Simulation summary

| Crystal | Symmetry | Case | expt. | Functional | Remark | Result |
|---|---|---|---|---|---|---|
| MgCuO2 | P4mm | at 4 GPa | - | rev-vdW-DF2 | - | lattice parameter a 3.872 angstrom; lattice parameter c 9.539 angstrom; calculated density 4.176 g/cc; mean NN distance 1.948 angstrom; d_min(O–first shell) 1.940 angstrom; longest center-to-vertex distance in the O coordination polyhedron 1.955 angstrom |
| C3 Nb1 W2 | P63/mmc, No. 194 | - | - | PET-OMat-S (machine-learned potential) | without LO-TO splitting | highest phonon wavenumber at q = 0 (without LO–TO splitting) 715 cm⁻¹ |
| Mg2 Mn1 O6 Ti1 | P4/mmm, No. 123 | - | - | WC | not the ground state | maximum site-projected spin moment 2.574 Bohr magnetons |
| Mo1 N2 Nb1 | P-3m1, No. 164 | uniaxial [0001] strain of -3%, laterally clamped | - | DFT (PBEsol) | doubtful | E_strained − E_unstrained 25.77 meV/atom |
| Co1 Mn1 Pt6 | Pmm2, No. 25 | - | - | MACE-MPA-0 (machine-learned potential) | - | mean atomic volume 15 Å3/atom |
| Mo6 W1 | Fmmm, No. 69 | -1% biaxial strain parallel to (010) | - | DFT (PBEsol) | - | lattice parameter a 3.101 angstrom; b-axis lattice constant 4.473 angstrom; lattice parameter c 30.75 angstrom; calculated density 11.83 g/cc; mean NN distance 2.686 angstrom; d_min(W–first shell) 2.698 angstrom |
| Li2 Nb1 O6 Ta1 | R3, No. 146 | +2.25% biaxial strain parallel to (11-20) | - | HSE06@PBE | - | computed direct band gap 5.319 eV |
| Hf1 Mo1 O5 | Pmn21, No. 31 | P = 2 GPa | - | revTPSS | - | computed direct band gap 0.864 eV |
| ordered InAs0.4Sb0.6 | R3m, No. 160 | - | - | DFT (PBE) | - | heat of formation -0.1 eV atom⁻¹ |
| Ca1 O6 Sr1 Ti2 | P4/mmm, No. 123 | - | - | DFT (LDA) | - | computed electronic band gap 1.7 eV |
| zinc-blende AlP | F-43m | +1% biaxial strain in the (110) plane | unstrained AlP (F-43m): band gap = 2.5 eV (0 K) | GW (G0W0@PBE) | - | computed electronic band gap 2.3 eV |
| HfZr3O8 | P-4m2 | -1.5% biaxial strain in the (001) plane | - | PET-OMAD-S (machine-learned potential) | - | mean atomic volume 11 Å3/atom |
| ZnSnN2 | R3m | +2% biaxial strain in the (0001) plane | - | r2SCAN+rVV10 | - | mean atomic volume 14 Å3/atom |
| ditantalum pentoxide | I4/mmm, No. 139 | - | Ta2O5 (Pmmm): volume = 12.73 Å³/atom (diffraction) | CHGNet 0.3.0 (machine-learned potential) | - | mean atomic volume 19 Å3/atom |
| 3C-SiC | F-43m | - | formation enthalpy = -65.3 kJ/mol (cubic, beta, 298.15 K) | PBE+D3(BJ) | doubtful: it includes the strain energy of another functional's geometry | heat of formation -0.3 eV atom⁻¹ |
| Al2 As3 Ga1 | P3m1, No. 156 | - | - | PBE+D3(BJ) | - | computed electronic band gap 1.2 eV |
| Ba1 Ca1 O6 Zr2 | P4/mmm, No. 123 | at the lattice parameters of BaSrZr2O6 | - | DFT (PBEsol) | - | m_e* 0.50 m₀ |
| Al1 Ga3 P2 Sb2 | P3m1, No. 156 | at the lattice parameters of Ga3AlP2As2 | - | optB88-vdW | - | density of states within about 0.2 eV of the Fermi energy 0.085 states/eV per atom |
| B-diniobium pentoxide | C2/c, No. 15 | +1.6% [010] uniaxial strain | - | DFT (r2SCAN) | - | orientationally averaged effective hole mass (harmonic average) 2.669 m₀ |
| TiIrCo2 | P4/mmm | -0.5% biaxial strain in the (110) plane | - | DFT (r2SCAN) | - | lattice parameter a 3.658 angstrom; lattice parameter c 3.646 angstrom; calculated density 12.18 g/cc; mean NN distance 2.576 angstrom; d_min(Co–first shell) 2.576 angstrom; longest center-to-vertex distance in the Co coordination polyhedron 2.597 angstrom |
| double perovskite Rb2AgSbCl6 | - | - | - | DFT (r2SCAN) | - | lattice parameter a 10.61 angstrom; calculated density 3.410 g/cc; mean NN distance 2.863 angstrom; d_min(Ag–first shell) 2.668 angstrom; longest center-to-vertex distance in the Ag coordination polyhedron 2.668 angstrom |
| C1 O6 Si2 | C2, No. 5 | - | - | DFT (PBE) | - | computed direct band gap 6.153 eV |
| ordered Ga0.5In0.5N | P-4m2, No. 115 | P = 1.5 GPa | - | DFT (r2SCAN) | - | mean atomic volume 13 Å3/atom |
| LiPb2O6I | Fm-3m | - | - | DFT (PBE) | - | calculated density 8.091 g/cc; mean NN distance 2.121 angstrom; lattice parameter a 8.087 angstrom; avg. NN distance at the Li site (6 neighbors) 2.135 angstrom |
| Mo1 Nb1 S4 | P-6m2, No. 187 | +2.4% biaxial strain parallel to (0001) | - | GFN1-xTB (tight binding) | without LO-TO splitting | highest phonon wavenumber at q = 0 (without LO–TO splitting) 385 cm⁻¹ |
| C2 Mn1 W1 | Amm2, No. 38 | - | - | DFT (PBE) | - | density of states within about 0.2 eV of the Fermi energy 0.439 states/eV per atom; ⟨v_F⟩ 3.889 10⁵ m/s |
| Ba1 Te3 Ti1 | Pm, No. 6 | - | - | DFT (PBE) | - | mean atomic volume 33 Å3/atom |
| Ba1 C1 Cl1 N1 O1 | P21/m, No. 11 | - | - | DFT (PBE) | - | heat of formation -1.6 eV atom⁻¹ |
| Y5Si3C | P63/mcm | - | - | DFT (PBE) | - | lattice parameter a 8.463 angstrom; lattice parameter c 6.414 angstrom; calculated density 4.514 g/cc; mean NN distance 2.774 angstrom; d_min(Si–first shell) 3.005 angstrom; longest center-to-vertex distance in the Si coordination polyhedron 3.110 angstrom |
| Na2Ti2Sb2O | I4/mmm | -2.4% biaxial strain in the (001) plane | - | DFT (PBE) | - | lattice strain perpendicular to the (001) planes 2.778 % |
| ordered Mg0.5Zn0.5O | Pmn21, No. 31 | - | - | MACE-MPA-0 (machine-learned potential) | - | heat of formation -2.2 eV atom⁻¹ |
| Ba1 Na2 S2 | P-3m1, No. 164 | - | - | DFT (PBEsol) | - | heat of formation -1.5 eV atom⁻¹ |